PBEsol+D3(BJ) run on GaIn2Sb3(100) in #119, 9.0 Å film finished: valence band maximum below the vacuum level = 4.5 eV
AM05 run on B2Ba2CaO6(100) in #12, 4.2 Å film finished: valence band maximum below the vacuum level = 3.1 eV
GGA-PBE run on MgO3Zn2(010) in #44, 14.5 Å film finished: valence band maximum below the vacuum level = 6.2 eV
GGA-PBEsol run on GeSi4C in Imm2, (010) surface, 3.6 Å film finished: valence band maximum below the vacuum level = 4.4 eV
r2SCAN+D3(BJ)-ATM run on As4Ga5P(11-20) in #160, 4.0 Å film finished: valence band maximum below the vacuum level = 5.5 eV
MS2 run on In3Al2GaP3As3 in Cm, (010) surface, 6.1 Å film finished: valence band maximum below the vacuum level = 5.4 eV
rev-vdW-DF2 run on alpha-germanium monoselenide in #62, 2D slab, 2 layers finished: valence band maximum below the vacuum level = 4.7 eV; vs lab value: GeSe (orthorhombic layered, Pnma): ionisation energy = 5.48 eV (XPS)
GGA-PBE run on rock-salt PbSe in Fm-3m, (110) surface, 8.7 Å film finished: valence band maximum below the vacuum level = 4.7 eV